DFT results

Experimentally, Zn3As2 (P42/nmc) has a volume of 20.33 Å³/atom (diffraction). According to BEEF-vdW, tetragonal zinc arsenide (Zn3As2) [P4_2/nmc] has a volume of 22 A^3/atom. Measurements on YbCl2 (Pbca) find a volume of 25.61 Å³/atom (diffraction). At the MACE-MPA-0 (a learned potential that was trained on PBE), at its own relaxed structure and not DFT's level, orthorhombic ytterbium chloride (YbCl2) [Pbca] shows a volume of 24 A^3/atom. In experiments on Li2S (Fm-3m), the volume is 15.62 Å³/atom (diffraction). At the HSE06+D3 level, antifluorite Li2S [Fm-3m] shows a volume of 14 A^3/atom. Experiment gives CaO (Fm-3m) a volume of 13.92 Å³/atom (300 K, diffraction). According to BLYP, rocksalt CaO [Fm-3m] has a volume of 14 A^3/atom. In experiments on CuZn (Pm-3m), the volume is 12.77 Å³/atom (diffraction). At the vdW-DF3-opt2 level, β-brass (CuZn) [Pm-3m] shows a volume of 13 A^3/atom. At the r2SCANh level, Ti3AlC2 [P63/mmc] shows a volume of 13 A^3/atom. According to revPBE+D3, half-Heusler BiGdPd has a volume of 24 A^3/atom. Measurements on GeSe (Pnma) find a volume of 22.91 Å³/atom (diffraction). At the BLYP level, alpha-GeSe (remark: it relaxed far from the starting structure) shows a volume of 54 A^3/atom. At the r²SCAN level, KH3Se2O6 [Pbcn] shows a volume of 13 A^3/atom. At the SCAN level, orthorhombic ClO3PbV [Pnma] shows a volume of 16 A^3/atom. In the lab, BrInSb2Se4 (C2/m) shows a volume of 27.35 Å³/atom (293 K, diffraction). According to PBEsol, monoclinic BrInSb2Se4 [C2/m] has a volume of 27 A^3/atom. As measured, Tl4Nb2S11 (P-1) has a volume of 25.44 Å³/atom (diffraction). At the RPBE level, triclinic thallium niobium sulfide (Tl4Nb2S11) [P-1] (remark: it relaxed far from the starting structure) shows a volume of 35 A^3/atom.